{"compound": "Hg3S2Te", "space_group": "C2, #5", "method": "HSE", "calculated E_g^dir [eV]": 1.239}
{"compound": "Fe3Pd4Pt", "space_group": "I4/mmm, #139", "method": "EAM (force field)", "VRH shear modulus G [GPa]": 61.56, "Hill Young's modulus E_H [GPa]": 166.2, "stiffness matrix element C11 [GPa]": 237.3, "stiffness matrix element C12 [GPa]": 163.2, "stiffness matrix element C13 [GPa]": 160.5, "stiffness matrix element C33 [GPa]": 218.8}
{"compound": "Ga3Hg3SSe2Te3", "system": "two-dimensional crystal, on the lattice of In3Ga3Se2STe3", "method": "GGA-PBEsol", "average nearest-neighbor distance ⟨d_NN⟩ [Å]": 2.594, "thickness t measured between outermost atomic centres [Å]": 5.410, "mean distance d_avg of the 4 nearest atoms from the Hg site [Å]": 2.823}
{"compound": "HfO5Ti2", "space_group": "Cm, #8", "system": "+2.4% biaxial strain in the (001) plane", "method": "LDA", "remark": "doubtful: it includes the strain energy of another functional's geometry", "strain energy [meV per atom]": 23.91}
{"compound": "BiInSTe2", "system": "two-dimensional crystal", "method": "PET-OMAD-S (machine-learned potential)", "remark": "without LO-TO splitting", "top zone-centre optical mode [cm⁻¹]": 221}
{"compound": "ordered Ga0.75Al0.25P0.25As0.75", "space_group": "Amm2, #38", "system": "+1.6% uniaxial strain along [010], other dimensions held", "method": "HSE06@PBE", "calculated band-gap energy [eV]": 1.28}
{"compound": "Co2O7PSn", "space_group": "Cm, #8", "method": "PBE+U", "volume per atom [A^3/atom]": 12.5}
{"compound": "rock-salt FK", "experiment": "volume = 19.11 Å³/atom (diffraction)", "method": "GGA-PBEsol", "volume per atom [A^3/atom]": 18.6}